MACE-MPA-0 (machine-learned potential) predicts that orthorhombic Hf2 Nb1 O8 Ti1 (No. 65) ((001) plane strained biaxially by +1.6%) has a volume per atom of 12.4 Å³/atom.

r²SCAN gives cubic spinel ZnIn₂O₄ (remark: doubtful) a hole effective mass (harmonic mean over directions) of 1.716 m0.

GFN1-xTB (tight binding) predicts that monoclinic ordered Sn₀.₅Si₄.₅C (No. 8) (-3% strain along the [010] axis, no transverse cell relaxation) has a density of states within about 0.4 eV of the Fermi energy of 0.154 states/eV per atom, an elastic strain energy of 8.766 meV atom⁻¹ and a tension-positive uniaxial stress of -5.103 GPa.

mBJ gives clinocervantite (SbO₂) a theoretical Eg of 2.99 eV. As measured, SbO2 (phase not stated) has an optical gap of 2.95 eV (UV spectroscopy).

GGA-PBEsol predicts that tetragonal Au1 F4 Na1 (No. 140) ((110) plane strained biaxially by +2%) (remark: doubtful) has an electron effective mass m* of 2.65 m0.

GW (G0W0 from PBE) predicts that trigonal Al1 As3 Ga2 (No. 156) has a theoretical Eg^dir of 1.253 eV.

GGA-PBEsol predicts that cubic ordered Ba₀.₇₅Sr₀.₂₅Te (No. 221) has a total (electronic + ionic) dielectric constant of 13.2.

SevenNet-0 (machine-learned potential) predicts that monoclinic Cd1 Ga4 O8 Zn1 (No. 12) ((001) plane strained biaxially by -1%) has a volume per atom of 11.2 Å³/atom.

HSE06 gives alpha-cristobalite SiO₂ (No. 96) (+4.5% shear deformation between [001] and [100]) a theoretical Eg of 7.50 eV. Experiment gives unstrained SiO2 (quartz, P3121) a band gap of 9.0 eV (approximate).

r2SCAN+rVV10 gives monoclinic Ge2 S1 Se3 Sn2 (No. 6) ((001) plane strained biaxially by -3%) a largest Se–ligand distance in the first coordination shell of 2.773 Å and a perpendicular strain ε⊥ along the (001) normal of 1.521 %.

GGA-PBEsol gives cubic ordered Al₀.₂₅In₀.₇₅Bi (No. 215) a lowest optical phonon frequency at Γ (imaginary shown as negative) of 18.74 cm^-1.

GGA-PBE gives monoclinic Ge1 O8 Si2 Sn1 (No. 5) a hole effective mass (harmonic mean over directions) of 3.402 m0.

PET-OMat-S+D3(BJ) (machine-learned potential) gives Ba2TiSnO6 (Fm-3m) a volume per atom of 13.6 Å³/atom.

r²SCAN predicts that monoclinic Nb2 O10 P1 Ta1 (No. 6) has a formation enthalpy of -2.63 eV atom⁻¹.

GGA-PBE predicts that monoclinic La1 O3 Sc1 (No. 11) has a theoretical Eg^dir of 4.021 eV. In the lab, La1 O3 Sc1 (Pnma) shows a band gap of 6.0 eV (onset of optical conductivity).

GGA-PBE gives VW3Ge4Si4 (Imm2) (at 5 GPa) a volume per atom of 14.0 Å³/atom.

GGA-PBEsol predicts that monoclinic ordered HfSi₀.₈₇₅Ge₀.₁₂₅ (No. 12) has a volume per atom of 17.2 Å³/atom.

GGA-PBEsol gives tetragonal Bi2 Mg1 Pb1 (No. 123) a formation enthalpy of -0.05 eV atom⁻¹.

PBE+U predicts that orthorhombic Li1 Ni1 O4 V1 (No. 74) has a net magnetization of 0.00 μ_B/atom.

r²SCAN gives tetragonal Ca1 F2 (No. 123) a formation enthalpy of -4.01 eV atom⁻¹. As measured, Ca1 F2 (Fm-3m) has a formation enthalpy of -1228 kJ/mol (298 K).

GGA-PBEsol predicts that rhombohedral ordered Mg₀.₅Hg₀.₅ (No. 166) has a formation enthalpy of -0.22 eV atom⁻¹. As measured, MgHg (Pm-3m) has a formation enthalpy of -56.3 kJ/mol (298 K, Knudsen effusion mass spectrometry).

r²SCAN predicts that cubic Ca3 Se4 Zn1 (No. 221) has a volume per atom of 24.7 Å³/atom.

PBEsol0 predicts that trigonal ordered AlAs₀.₅Sb₀.₅ (No. 156) (ε_[11̄00] = +2%, uniaxial) has a theoretical Eg of 1.58 eV.

revPBE gives Al2NP (R3m) (-1.5% biaxial strain in the (0001) plane) a volume per atom of 15.2 Å³/atom.

GGA-PBEsol predicts that Li4Fe3CoO8 (R-3m) has a formation enthalpy of -1.56 eV atom⁻¹.

GGA-PBE predicts that tetragonal C2 F1 V3 (No. 115) ((001) plane strained biaxially by +1.2%) has a perpendicular strain ε⊥ along the (001) normal of -0.877 %.

GGA-PBEsol predicts that tetragonal Cu3 Se2 (No. 113) (+6.75% shear deformation between [001] and [110]) has a density of states within about 0.2 eV of the Fermi energy of 0.755 states/eV per atom and an elastic strain energy of 5.429 meV atom⁻¹.

r²SCAN gives RbKNb2O6 (P4/mmm) (+1.6% uniaxial strain along [001], other dimensions held) an average nearest-neighbor distance of 2.182 Å, a shortest center-to-vertex distance in the Rb coordination polyhedron of 2.842 Å and a largest Rb–ligand distance in the first coordination shell of 2.875 Å.

GGA-PBEsol gives hexagonal Co1 Ge2 Ir1 Mn2 (No. 187) ((0001) plane strained biaxially by -1%) a volume per atom of 12.7 Å³/atom.

PBE0@PBE gives trigonal K3 Na1 O8 S2 (No. 164) ((101̄0) plane strained biaxially by -1.2%) a theoretical Eg^dir of 8.415 eV.

LDA predicts that α-SnO (P4/nmm) has a density of states within about 0.4 eV of the Fermi energy of 0.055 states/eV per atom and a structural energy difference relative to the Cmc21 form of -144.6 meV atom⁻¹.

r²SCAN predicts that SnSi3Ge4 (P-4m2) (-0.8% uniaxial strain along [001]) has an electron effective mass m* of 0.29 m0.